| crystal | space group | case | functional | remark | result | experiment |
|---|---|---|---|---|---|---|
| monoclinic Ga4InYN6 | Cm | +1.2% biaxial strain in the (010) plane | PET-MAD-S 1.6+D3(BJ) (machine-learned potential) | - | E_strained − E_unstrained 3.278 meV per atom; average in-plane stress (tensile positive) 3.408 GPa | - |
| Tl4O3 | - | sheet, +2% biaxial strain in its plane | PBEsol | - | calculated Eg 1.07 eV | - |
| Sr2WO5 | Pnma | +1% biaxial strain in the (001) plane | PBE | - | maximum first-shell bond length around oxygen 2.095 Å; relative change in the (001) interplanar spacing -0.783 % | - |
| Ta4NbC5 | R-3m | +3% biaxial strain in the (0001) plane | LDA | - | density of states N(E) averaged over approximately EF ± 0.2 eV 0.365 states/eV per atom; E_strained − E_unstrained 37.19 meV per atom; average in-plane stress (tensile positive) 17.84 GPa | - |
| trigonal CoIrRu | P3m1 | -0.75% biaxial strain in the (0001) plane | PBEsol | - | relative change in the (0001) interplanar spacing 0.348 % | - |
| portlandite CaH2O2 | - | - | LDA | - | bulk modulus B0 51 GPa | bulk modulus 33 GPa |
| tetragonal AlScBi2O6 | P4/mmm | - | PBE | - | unit cell dimension a 5.521 Å; unit-cell parameter c 3.977 Å; theoretical density 8.025 g/cm^3; mean distance to the closest neighbouring atom 2.078 Å | - |
| TiNiGeSi | Pm | -0.8% biaxial strain in the (001) plane | PBE | - | volume 14.4 Å³ per atom | - |
| BaMn2As2 | I4/mmm | - | PBEsol | - | density of states N(E) averaged over approximately EF ± 0.2 eV 0.220 states/eV per atom; largest on-site spin moment 3.075 μ_B | ordered moment 3.88 μB (for Mn, at 10 K, by neutron diffraction, on a powder) |
| monoclinic Ni2Zr2GeSi3 | Pm | - | PBEsol | - | formation energy -0.48 eV atom⁻¹ | - |
| SnSi3Ge4 | P3m1 | +1.5% shear strain between [0001] and [1-100] | LDA | - | mean distance to the closest neighbouring atom 2.412 Å; minimum first-shell distance around Sn 2.525 Å; maximum first-shell bond length around tin 2.575 Å | - |
| trigonal ordered Sc0.5Al0.5N | P3m1 | -2.4% uniaxial strain along [11-20] | HSEsol | - | calculated smallest direct gap 4.418 eV | - |
| monoclinic Ni2Pt2GeSi3 | Pm | -0.8% biaxial strain in the (100) plane | PBE | doubtful | E_strained − E_unstrained 1.483 meV per atom | - |
| K2CrTa5O15 | Cmmm | - | PBE+U | - | largest on-site spin moment 3.220 μ_B | - |
| α-AlNaO2 | R-3m | +2.4% biaxial strain in the (0001) plane | PBE+D3 | - | electron band mass 0.37 m0 | - |
| LuFe2O4 | C2/m | +2% biaxial strain in the (001) plane | PBE | - | unit cell dimension a 5.985 Å; b-axis lattice constant 3.502 Å; unit-cell parameter c 8.531 Å; theoretical density 6.731 g/cm^3; mean distance to the closest neighbouring atom 2.010 Å; minimum first-shell distance around Fe 1.970 Å | LuFe2O4 (C2/m): a = 5.956, b = 3.437, c = 8.643 Å (synchrotron X-ray and neutron powder diffraction, on the paper's own axes) |
| rhombohedral CrCuC2O6 | R-3 | - | r²SCAN | - | total magnetic moment per atom 0.30 μ_B/atom | - |
| monoclinic ordered NbAs0.5P0.5 | Pc | +3% biaxial strain in the (001) plane, other dimensions held | PBEsol | - | E_strained − E_unstrained 39.47 meV per atom; average in-plane stress (tensile positive) 12.32 GPa | - |
| monoclinic HfS3 | P21/m | - | PBE+D3(BJ) | - | calculated smallest direct gap 1.145 eV | HfS3 (monoclinic ZrSe3-type, P21/m): smallest direct gap 2.3 eV (nanostructure, UV-vis-NIR absorption) |
| HfZrN2F2 | P-4m2 | - | PET-MAD-S 1.6 (machine-learned potential) | without LO-TO splitting | highest optical phonon frequency at Γ 671 1/cm | - |
| orthorhombic NbZrSiGe | Pmm2 | at 12 GPa | LDA | - | volume 15.6 Å³ per atom | - |
| CsCl-type AgCl | - | - | PET-OMAD-S+D3(BJ) (machine-learned potential) | - | ΔE relative to the B1 phase 92.56 meV per atom | - |
| PdNi3Sn2Si2 | Pm | -1% biaxial strain in the (001) plane | PBEsol | - | volume 14.9 Å³ per atom | - |
| orthorhombic GePb3C4 | Pmm2 | - | r2SCAN+rVV10 | - | volume 16.9 Å³ per atom | - |
| monoclinic KNO2 | Cm | - | WC | - | calculated smallest direct gap 2.510 eV | - |
| Ta2VC2 | R-3m | - | LDA | - | calculated Eg 0.00 eV | - |
| rhombohedral ZnSn3O4 | R3m | at 0.5 GPa | rev-vdW-DF2 | - | relative volume variation -0.942 % | - |
| trigonal ordered Cd0.5Zn0.5S | P3m1 | -1.2% biaxial strain in the (10-10) plane | Stillinger-Weber (force field) | - | E_strained − E_unstrained 3.071 meV per atom; average in-plane stress (tensile positive) -1.896 GPa | - |
| tetragonal ordered Zr0.75Ti0.25N | P4/mmm | +0.75% biaxial strain in the (001) plane | PBE | - | unit cell dimension a 3.228 Å; unit-cell parameter c 9.000 Å; theoretical density 6.686 g/cm^3; mean distance to the closest neighbouring atom 2.206 Å; minimum first-shell distance around N 2.176 Å; maximum first-shell bond length around nitrogen 2.324 Å | - |
| cubic VHg2O4 | Fd-3m | - | PBE+U | - | largest on-site spin moment 0.000 μ_B | - |
| cubic ZrSrO3 | - | +1% biaxial strain in the (111) plane | PBEsol | - | harmonic mean of the directional hole effective masses 1.252 m0; E_strained − E_unstrained 2.145 meV per atom; average in-plane stress (tensile positive) 2.754 GPa | - |
| osbornite (TiN) | - | - | PBE+D2 | - | calculated Eg 0.00 eV | band gap 0 eV (rock-salt (B1), a metal, no gap) |